| crystal | space group | system | measured | functional | remark | formation enthalpy [eV atom⁻¹] |
|---|---|---|---|---|---|---|
| monoclinic Hf2ZrSnS8 | C2/m, no. 12 | - | - | PBE | - | -1.22 |
| monoclinic HfTi2NiSi4 | Pm, no. 6 | - | - | LDA | doubtful: it includes the strain energy of another functional's geometry | -0.58 |
| monoclinic Ti4Al3Si4Ge | C2, no. 5 | - | - | PW91 | - | -0.39 |
| LuReNiAl | F-43m | - | - | MACE-MPA-0 (machine-learned potential) | - | -0.10 |
| cubic PtInAl | F-43m, no. 216 | - | - | PET-MAD-S 1.6 (machine-learned potential) | - | -0.70 |
| monoclinic BiSbSeTe2 | C2/m, no. 12 | isolated sheet, 1 layer thick | - | PBE+D3(BJ) | - | -0.16 |
| hexagonal ordered ZnS0.5Se0.5 | P63mc, no. 186 | - | - | PET-OMat-S (machine-learned potential) | - | -0.75 |
| B31 NiSi | - | - | formation enthalpy = -89.6 kJ/mol (298 K) | SCAN | doubtful: it includes the strain energy of another functional's geometry | -0.50 |
| ordered GaTe0.25Se0.75 | - | isolated sheet | - | PBE+D3(BJ) | doubtful: it includes the strain energy of another functional's geometry | -0.43 |
| orthorhombic InGaPSb | Pmc21, no. 26 | - | - | LDA | - | -0.17 |
| tetragonal WSi2 | I4/mmm, no. 139 | - | formation enthalpy = -91.8 kJ/mol | PBE | doubtful: it includes the strain energy of another functional's geometry | -0.28 |
| HfMgB4 | Immm | - | - | PBEsol | doubtful: it includes the strain energy of another functional's geometry | -0.56 |
| monoclinic ordered GeSe0.5Te0.5 | P21/m, no. 11 | - | - | SevenNet-0 (machine-learned potential) | doubtful: it includes the strain energy of another functional's geometry | -0.16 |
| orthorhombic ordered TaAs0.5P0.5 | Imm2, no. 44 | - | - | PBE | - | -0.74 |
| orthorhombic ScTaB2 | Pmn21, no. 31 | - | - | PET-OMat-S (machine-learned potential) | - | -0.65 |
| rhombohedral Ga2Al3PSb4 | R3m, no. 160 | - | - | PBEsol | - | -0.16 |
| HfTaSi | Pnma | - | - | PBEsol | - | -0.74 |
| monoclinic CdHg3SeTe3 | Cm, no. 8 | - | - | PET-OMat-S+D3(BJ) (machine-learned potential) | - | -0.17 |
| orthorhombic InGa3AlAs5 | Imm2, no. 44 | - | - | PBEsol | - | -0.30 |
| 1T-PtSSe | - | isolated sheet, 1 layer thick | - | LDA | doubtful: it includes the strain energy of another functional's geometry | -0.37 |
| monoclinic In4Ga2As2PSb3 | C2, no. 5 | - | - | PBEsol | - | -0.14 |
| monoclinic Zn3Tl3AlGa2O12 | Cm, no. 8 | - | - | MACE-MPA-0+D3(BJ) (machine-learned potential) | - | -1.63 |
| tetragonal LaOI | P4/nmm, no. 129 | - | - | PBE+D3(BJ) | - | -3.02 |
| orthorhombic Ca4InAuN2 | Amm2, no. 38 | - | - | rev-vdW-DF2 | doubtful: it includes the strain energy of another functional's geometry | -0.85 |
| tetragonal ZnIn2Te4 | I-4, no. 82 | - | - | WC | - | -0.32 |
| ScGaS3 | P3m1 | - | - | PET-OMat-S+D3(BJ) (machine-learned potential) | - | -1.40 |
| monoclinic ordered AlAs0.25Sb0.75 | Cm, no. 8 | - | - | LDA | doubtful: it includes the strain energy of another functional's geometry | -0.25 |
| tetragonal In2GaP3 | I-4m2, no. 119 | - | - | PET-OMAD-S (machine-learned potential) | - | -0.25 |
| rock-salt LuS | Fm-3m, no. 225 | - | formation enthalpy = -416.6 kJ/mol (powder, 298 K, Knudsen effusion mass spectrometry with Gibbs-Duhem integration) | PBEsol | - | -2.02 |
| monoclinic Y3InGa2N6 | Cm, no. 8 | - | - | r²SCAN | - | -0.93 |
| rhombohedral ordered AlP0.5As0.5 | R3m, no. 160 | - | - | PET-OMat-S (machine-learned potential) | - | -0.55 |
| monoclinic IrPtSi2 | P21/m, no. 11 | - | - | PET-OMAD-S (machine-learned potential) | - | -0.77 |